First-principles data

AgYSSe [R3m], on the lattice of NaYSSe
functional: HISS
remark: without LO-TO splitting
highest Γ-point phonon frequency: 249 cm^-1

PtRh [P4/mmm]
functional: GGA-PBEsol
remark: without LO-TO splitting
highest Γ-point phonon frequency: 224 cm^-1

C4MoTa2V [Pmm2]
functional: SevenNet-l3i5 (machine-learned potential)
remark: without LO-TO splitting
highest Γ-point phonon frequency: 691 cm^-1

GeMg3S4 [I-42m]
functional: r²SCAN
remark: without LO-TO splitting
highest Γ-point phonon frequency: 338 cm^-1

HfO7Si2Sr [Cmcm]
functional: r²SCAN
remark: without LO-TO splitting
highest Γ-point phonon frequency: 1225 cm^-1

β-tungsten, -0.5% [110] uniaxial strain
functional: GFN1-xTB (tight binding)
remark: without LO-TO splitting
highest Γ-point phonon frequency: 378 cm^-1

SrCuO2 [Cmcm], +2.4% shear strain between [010] and [001]
functional: PET-OMat-S (machine-learned potential)
remark: without LO-TO splitting
highest Γ-point phonon frequency: 555 cm^-1
experiment: unstrained SrCuO2 (Cmcm): highest zone-centre phonon 580 cm⁻¹ (single crystal, polarized far-infrared reflectivity fit)

BeHgMnTe3 [Imm2]
functional: r²SCAN
remark: not the ground state; without LO-TO splitting
highest Γ-point phonon frequency: 427 cm^-1

Co2NbTa3W6 [Immm]
functional: r²SCAN
remark: without LO-TO splitting
highest Γ-point phonon frequency: 251 cm^-1

MgHg5S2Te4 [P3m1]
functional: MACE-MPA-0 (machine-learned potential)
remark: without LO-TO splitting
highest Γ-point phonon frequency: 255 cm^-1

K2BeO2 [I4/mmm]
functional: GGA-PBEsol
remark: without LO-TO splitting
highest Γ-point phonon frequency: 1418 cm^-1

As2Ga3InSb2 [R3m], biaxially strained by -3% in the (11-20) plane
functional: PET-OMat-S (machine-learned potential)
remark: without LO-TO splitting
highest Γ-point phonon frequency: 254 cm^-1

Pb4SSe2Te [P4/mmm], biaxially strained by -0.5% in the (001) plane
functional: PET-MAD-S 1.6 (machine-learned potential)
remark: without LO-TO splitting
highest Γ-point phonon frequency: 182 cm^-1

TiNbMoCu [F-43m], +1% biaxial strain in the (001) plane
functional: GGA-PBEsol
remark: without LO-TO splitting
highest Γ-point phonon frequency: 238 cm^-1

HgMg3S2Se2 [Pmm2]
functional: GGA-PBEsol
remark: without LO-TO splitting
highest Γ-point phonon frequency: 355 cm^-1

Au3VTe4 [P-43m]
functional: LDA
remark: without LO-TO splitting
highest Γ-point phonon frequency: 241 cm^-1

AgCsF6Hf [P312]
functional: r²SCAN
remark: without LO-TO splitting
highest Γ-point phonon frequency: 577 cm^-1

Cd3HgSTe3 [P3m1]
functional: SOGGA11
remark: without LO-TO splitting
highest Γ-point phonon frequency: 257 cm^-1

AgAu2CuSc2 [I4/mmm]
functional: PET-MAD-S 1.6 (machine-learned potential)
remark: without LO-TO splitting
highest Γ-point phonon frequency: 240 cm^-1

barium aluminate [Ama2], biaxially strained by +2% in the (001) plane
functional: GGA-PBEsol
remark: without LO-TO splitting
highest Γ-point phonon frequency: 893 cm^-1

HfO4Sn [P2/c]
functional: GGA-PBEsol
remark: without LO-TO splitting
highest Γ-point phonon frequency: 767 cm^-1

CuPbAsO4 [P-1], +1.5% biaxial strain in the (001) plane, other dimensions held
functional: GGA-PBEsol
remark: without LO-TO splitting
highest Γ-point phonon frequency: 775 cm^-1

GaSnTi4 [P-6m2], biaxially strained by -3% in the (11-20) plane
functional: PET-OMAD-S (machine-learned potential)
remark: without LO-TO splitting
highest Γ-point phonon frequency: 342 cm^-1

mercury(II) molybdate [C2/c], biaxially strained by -1.2% in the (100) plane
functional: GGA-PBEsol
remark: without LO-TO splitting
highest Γ-point phonon frequency: 907 cm^-1